Task: estimate the DFT-PBE result for an ultrathin sheet of tetragonal LiOH in No. 129 (number of layers: 5).
Answer: ionization energy 4.85 eV

Q: What does DFT-PBE give for Zn_Al in hexagonal Zr4CdAlC2 in No. 187 (doped at 1 in 4, biaxially strained by -0.75% in the (0001) plane)?
A: The substitution energy is 0.68 eV.

Q: What does r²SCAN+D3(BJ) give for an ultrathin sheet of anti-litharge CuI (number of layers: 5)?
A: The E_vac − E_CBM is 2.63 eV.
In the lab, CuI (F-43m) shows an electron affinity of 3 eV.

Task: estimate the DFT (LDA) result for the (311) surface of Co in Fm-3m (10.4 Å film) (remark: doubtful: it includes the strain energy of another functional's geometry).
Answer: surface energy σ 3.27 J m⁻²
Experimentally, Co (Fm-3m) has a mean surface energy of 2.282 J/m² (high temperature, near melting point).

Task: estimate the DFT-PBEsol result for the (0001) surface of CaMg2Sb2 in P-3m1 (22.4 Å film).
Answer: E_vac − E_CBM 2.88 eV

Task: estimate the DFT-PBEsol result for monoclinic Sn4S3Se3Te2 in No. 6.
Answer: crystallographic density Dx 5.602 g/cm3, mean nearest-neighbour (NN) spacing 2.673 angstrom, a-axis lattice constant 6.267 angstrom, b lattice parameter 3.792 angstrom, unit cell dimension c 13.26 angstrom and β (conventional cell) 91.00 degrees

Q: What does DFT-PBEsol give for a (1 0 0)-oriented tetragonal SiO2 surface in No. 141 (d_slab = 3.5 Å)?
A: The ionization energy is 8.09 eV.
In experiments on SiO2 (amorphous), the ionisation energy is 9.4 eV.

Q: What does DFT-PBEsol give for Ga4As3N in P-43m?
A: The G_VRH is 43.82 GPa, the E_VRH is 112.0 GPa, the energy relative to the composition-weighted average of GaAs and GaN in their F-43m forms is 200.6 meV atom⁻¹, the Poisson's ratio from the Hill-averaged bulk and shear moduli is 0.278, the Vickers hardness (empirical model) is 6.616 GPa and the polycrystalline longitudinal sound velocity is 5.068 km s⁻¹.

Task: estimate the DFT-PBEsol result for α-LiAlO2 in No. 166.
Answer: calculated lowest direct band-gap energy E_dir 6.157 eV

Task: estimate the DFT-PBE result for Ta_W in a sheet of ordered W0.5Mo0.5O3 (substituted fraction x = 1/4) (remark: doubtful).
Answer: electron work function 9.02 eV

Q: What does PBE+D3(BJ) give for a vanadium dopant on a niobium site in hexagonal NbMoS4 in No. 187 (substituted fraction x = 1/4)?
A: The substitution energy is 0.50 eV.

Task: estimate the AM05 result for EuGe2-type CaSi2 in P-3m1.
Answer: mean density of states in a window of roughly ±0.4 eV centred on EF 0.208 states/eV per atom

Q: What does HSE06@PBE give for a (11-20)-oriented rhombohedral GaAlO3 surface in No. 148 (d_slab = 7.4 Å)?
A: The calculated band-gap energy is 3.90 eV.
In experiments on GaAlO3 (alloy, R-3c), the band gap is 6.45 eV (film, XPS energy-loss onset).

Task: estimate the SevenNet-0 (machine-learned potential) result for tetragonal TiCoCuAl in No. 99.
Answer: volume 13.1 Å^3/atom

Task: estimate the GLLB-SC result for a (1 1 0)-oriented zinc-blende ZnS surface in No. 216 (d_slab = 15.1 Å).
Answer: calculated band-gap energy 4.05 eV
In experiments on bulk ZnS (β, F-43m), the band gap is 3.54 eV (300 K).

Task: estimate the DFT-PBEsol result for a (1 0 0)-oriented orthorhombic SrCl2 surface in No. 58 (d_slab = 9.9 Å).
Answer: calculated lowest direct band-gap energy E_dir 5.062 eV
Measurements on bulk SrCl2 (Fm-3m) find a band gap of 7.5 eV (Cl K and L2).

Task: estimate the PBE+D3(BJ) result for orthorhombic NbWS2Se2 in No. 25.
Answer: ΔEf -0.88 eV/atom

Task: estimate the DFT-PBE result for a (0 1 0)-oriented orthorhombic Ta2O5 surface in No. 65 (d_slab = 13.1 Å).
Answer: ionization energy 5.61 eV

Task: estimate the DFT (LDA) result for V_Pd[0] in orthorhombic PdS2 in No. 61 (S-rich limit, 24-atom supercell).
Answer: energy of formation 0.20 eV

Task: estimate the LDA+U result for H2CuSO5 in P-1.
Answer: calculated largest energy gap near the Fermi level 2.466 eV and calculated energy separation between the highest filled and lowest empty states 1.956 eV

Task: estimate the PBE+D3(BJ) result for an ultrathin sheet of monoclinic W2MoS3Se3 in No. 8 (number of layers: 2) (remark: doubtful).
Answer: ionization energy 5.34 eV

Q: What does DFT-PBEsol give for a (0 1 0)-oriented baddeleyite-type NbNO surface (d_slab = 7.5 Å)?
A: The surface energy σ is 2.93 J m⁻².

Task: estimate the r²SCAN+rVV10 result for Nb_Ta[0] (site 5 of 5) in monoclinic Ta5NbN6 in No. 6 (24-atom simulation cell).
Answer: mean density of states in a window of roughly ±0.4 eV centred on EF 0.103 states/eV per atom

Task: estimate the DFT-PBEsol result for monoclinic K8SnSi3O12 in No. 6.
Answer: calculated band-gap energy 3.04 eV

Q: What does DFT-PBE give for V_Zn[0] in trigonal ZnAl2 in No. 164 (24-atom simulation cell)?
A: The mean density of states in a window of roughly ±0.4 eV centred on EF is 0.388 states/eV per atom.

Q: What does PET-OMat-S (machine-learned potential) give for Li in Fm-3m?
A: The bulk modulus K is 15 GPa.
Experimentally, Li (phase not stated) has a bulk modulus of 11.6 GPa (measurement temperature between 1 and 300 K).

Q: What does rev-vdW-DF2 give for an ultrathin sheet of monoclinic HfZrSeS5 in No. 6 (number of layers: 2)?
A: The calculated band-gap energy is 0.71 eV.

Task: estimate the MACE-MPA-0 (machine-learned potential) result for P_I[0] in orthorhombic CdHgPI in No. 25 (32-atom host supercell, chemical potentials taken from the elemental phases).
Answer: energy of formation 1.81 eV

Q: What does DFT-PBEsol give for the (100) surface of TaMnGe4 in C2/m (4.1 Å film)?
A: The net spin moment is 0.47 Bohr magnetons per atom.

Task: estimate the DFT-PBEsol result for trigonal NbNBr in No. 156.
Answer: calculated band-gap energy 0.00 eV

Q: What does DFT (LDA) give for monoclinic ScIn3O6 in No. 8?
A: The average electron effective mass is 0.25 m0.

Task: estimate the HSE06@PBE result for a (010) surface slab of BaSnS2 (approx. thickness 12 Å, Pb instead of the outermost Ba).
Answer: calculated lowest direct band-gap energy E_dir 2.440 eV